Calculated properties

formula & space group & system & experimental value & functional & remark & result \\
\hline
tetragonal Ga2 Ge3 N8 Zn3 & P-4 & antimony at the germanium position (SbGe) (site 1 of 2), 8.33% Sb & - & DFT (PBEsol) & - & theoretical widest gap near the Fermi level 1.124 eV; theoretical gap between filled and empty levels 0.000 eV \\
zinc-blende magnesium monosulfide & - & neutral native sulfur interstitial (S_{i}), 54-atom cell & - & r2SCAN meta-GGA & - & largest shift of a host atom 1.069 Å \\
ThPt2 & I4/mmm & - & - & HSE06 hybrid DFT & - & density of states within about 0.2 eV of the Fermi level 0.254 states/eV per atom \\
monoclinic Ge3 Mo2 Si1 & Cm & (010) surface, 6.5 Å film & - & DFT (PBEsol) & - & surface energy 2.39 J/m2 \\
trigonal Mg1 S5 Se1 Zn5 & P3m1 & neutral sulfur-site vacancy (VS) (site 3 of 5), 36-atom cell, from the pure elements & - & r2SCAN meta-GGA & - & formation energy 4.33 eV \\
trigonal HgO (mercury monoxide) & P3_221 & titanium at the mercury position (TiHg), 1 in 12 & - & DFT-LDA & doubtful: it includes the strain energy of another functional's geometry & substitution energy -6.17 eV \\
scheelite-type yttrium vanadate & - & - & YVO4 (I41/amd): volume 13.28 Å³/atom (diffraction) & HSE06 hybrid DFT & - & volume 11.8 Å³/atom \\
tetragonal Fe1 Pd1 Si2 Y1 & I-4m2 & (100) surface, 7.9 Å film & - & DFT (PBEsol) & - & surface energy 2.06 J/m2 \\
monoclinic La3 Pt7 Rh2 & C2/m & neutral platinum-site vacancy (VPt) (6-fold site), 36-atom cell & - & r2SCAN+rVV10 & - & density of states within about 0.4 eV of the Fermi level 0.705 states/eV per atom \\
trigonal Mo3 S7 Te1 Ti1 & P3m1 & neutral oxygen interstitial defect (O_{i}), 36-atom cell & - & r2SCAN+rVV10 & - & net spin moment of the cell 0.000 μB; largest spin moment on one atom 0.000 μB \\
monoclinic Hf2 P4 Sc1 Y1 & P2/m & - & - & r2SCAN meta-GGA & - & lattice constant a 6.532 Å; lattice constant b 3.774 Å; lattice constant c 6.596 Å \\
monoclinic Bi2 S1 Sb2 Te5 & Cm & - & - & rev-vdW-DF2 & - & volume 32.4 Å³/atom \\
hexagonal Cr1 Li1 O4 Rb1 & P6_3 & fluorine at the oxygen position (FO) (5-fold site), 1 in 24 & - & r2SCAN+rVV10 & - & net spin moment of the cell 1 μB; largest spin moment on one atom 0.827 μB \\
cubic Ca1 Cd1 F6 Rb2 & Fm-3m & mercury at the cadmium position (HgCd), 1 in 4 & - & r2SCAN meta-GGA & - & substitution energy 2.82 eV \\
orthorhombic Bi4 In8 S3 Se1 & C222 & - & - & PET-OMat-S (machine-learned potential) & - & formation energy -0.18 eV/atom \\
Hf3NbTi2C6 & C2/m & neutral Ti vacancy, 24-atom cell, from the pure elements & - & r2SCAN+SOC & doubtful: it includes the strain energy of another functional's geometry & formation energy 8.97 eV \\
tetragonal Mg2 Pt3 Zr1 & P4/mmm & scandium at the zirconium position (ScZr), 1 in 4 & - & r2SCAN meta-GGA & - & lattice constant a 3.075 Å; lattice constant c 10.42 Å; mean distance from the doped site to its 12 nearest neighbours 2.917 Å; change in volume per atom -0.221 % \\
trigonal Cd2 Mg1 S1 Se2 & P3m1 & (11-20) surface, 3.9 Å film & - & r2SCAN meta-GGA & - & electron affinity 3.69 eV \\
tetragonal Al2 Hf2 Pt1 & P4/mbm & gallium at the aluminum position (GaAl), 1 in 16 & - & r2SCAN meta-GGA & - & lattice constant a 6.432 Å; lattice constant c 4.280 Å; mean distance from the doped site to its 9 nearest neighbours 2.737 Å; change in volume per atom -0.140 % \\
rhombohedral V2S3 (divanadium trisulfide) & R-3c & - & - & HSE06 hybrid DFT & doubtful: a missing or small moment may come from starting with too little spin, or none & density of states within about 0.2 eV of the Fermi level 0.253 states/eV per atom \\
ZnAlSbTe & Cm & - & - & DFT (PBEsol) & - & shear modulus (Hill average) 26.23 GPa; Young's modulus (Hill average) 67.24 GPa; Poisson's ratio (Hill average) 0.281; longitudinal speed of sound in a polycrystal 4.175 km/s; transverse speed of sound in a polycrystal 2.302 km/s; elastic Debye temperature 249.6 K \\
tetragonal Pt3 Ru1 Si4 Zr2 & P-4m2 & niobium at the zirconium position (NbZr), 1 in 8 & - & r2SCAN meta-GGA & - & density of states within about 0.4 eV of the Fermi level 0.284 states/eV per atom \\
tetragonal Al4 Ni1 Si2 Y2 & I4/mmm & - & - & r2SCAN meta-GGA & - & lattice constant a 4.100 Å; lattice constant c 19.19 Å; density 4.125 g/cm³; mean distance to the nearest neighbour 2.604 Å; shortest distance between two atoms 2.429 Å \\
monoclinic Sb1 Se1 & C2/m & - & - & r2SCAN+D3(BJ) & - & lattice constant a 14.29 Å; lattice constant b 3.932 Å; lattice constant c 4.208 Å; density 5.702 g/cm³; mean distance to the nearest neighbour 2.659 Å; β of the conventional cell 98.42 ° \\
Hf2TaS4Se2 & P3m1 & - & - & HSE06 hybrid DFT & - & density of states within about 0.4 eV of the Fermi level 0.227 states/eV per atom \\
Cu2SiTe3 & Cm & neutral Si-on-Te antisite (next to 2 Cu and 2 Si), 30-atom cell & - & r2SCAN+SOC & - & density of states within about 0.4 eV of the Fermi level 0.271 states/eV per atom \\
HfSn2S4Se2 & C2/m & - & - & optB86b-vdW & - & mean electron effective mass 0.78 m_e \\
monoclinic Al1 Cu5 Pt6 & C2/m & - & - & r2SCAN+rVV10 & - & density of states within about 0.4 eV of the Fermi level 0.567 states/eV per atom \\
cubic Cu1 Sn2 & Fm-3m & (311) surface, 9.6 Å film & - & PET-OMAD-S (machine-learned potential) & - & surface energy 0.68 J/m2 \\
tetragonal Bi1 O1 Sc2 & P4/nmm & (001) surface, 8.3 Å film & - & HSEsol & doubtful: it includes the strain energy of another functional's geometry & surface energy 0.63 J/m2 \\
tetragonal Te4 Zr5 & I4/m & (001) surface, 5.7 Å film & - & HSE06 hybrid DFT & doubtful: it includes the strain energy of another functional's geometry & surface energy 1.09 J/m2 \\
monoclinic Se4 Ti1 Zr1 & P2/m & aluminum at the zirconium position (AlZr), 1 in 4 & - & PET-OMat-S (machine-learned potential) & doubtful: it includes the strain energy of another functional's geometry & substitution energy 2.48 eV \\